DFT results

We ran PBE on AlInN<sub>2</sub> (R-3m, No. 166) and found that its volume is 11 Å³ per atom. We ran PBE on chalcopyrite BeSnP<sub>2</sub> and found that its volume is 20 Å³ per atom. When GaAlAsSb (Cm, No. 8) is calculated with PET-OMat-S (machine-learned potential), the volume is 27 Å³ per atom. We ran PET-MAD-S 1.6 (machine-learned potential) on La<sub>4</sub>N<sub>3</sub>H<sub>2</sub>F (P2/m, No. 10) and found that its volume is 17 Å³ per atom. We ran LDA on HfZr<sub>3</sub>Se<sub>8</sub> (P-3m1, No. 164) and found that its volume is 23 Å³ per atom. When ellisite (Tl<sub>3</sub>AsS<sub>3</sub>) is calculated with PET-MAD-S 1.6 (machine-learned potential), the volume is 28 Å³ per atom. When it is measured, the volume is 26.41 Å³/atom (diffraction). When K<sub>4</sub>ZnAs<sub>2</sub> (R-3m, No. 166) is calculated with r2SCAN, the volume is 36 Å³ per atom. In experiments on it, the volume is 36.67 Å³/atom (293 K, diffraction). When CuAg<sub>3</sub>Cl<sub>4</sub> (P-43m, No. 215) is calculated with GFN1-xTB (tight binding), the volume is 26 Å³ per atom. When BeZnSTe (R3m, No. 160) is calculated with PET-OMat-S+D3(BJ) (machine-learned potential), the volume is 21 Å³ per atom. We ran PBEsol on LiAgF2 (R-3m) and found that its volume is 12 Å³ per atom. We ran PBEsol on Zr3MoC4 (C2/m) and found that its volume is 12 Å³ per atom. We ran PBEsol on WPN (P3m1, No. 156) and found that its volume is 12 Å³ per atom. We ran PBE on CdMg<sub>4</sub>O<sub>5</sub> (Cm, No. 8) and found that its volume is 13 Å³ per atom. When LuScSi<sub>2</sub>O<sub>7</sub> (C2, No. 5) is calculated with PBEsol, the volume is 12 Å³ per atom. We ran PBE on H-LaBO<sub>3</sub> and found that its volume is 13 Å³ per atom. As measured, LaBO3 (P21/m) has a volume of 12.86 Å³/atom (diffraction). When GdScSi<sub>2</sub> (Amm2, No. 38) is calculated with PET-OMat-S (machine-learned potential), the volume is 20 Å³ per atom.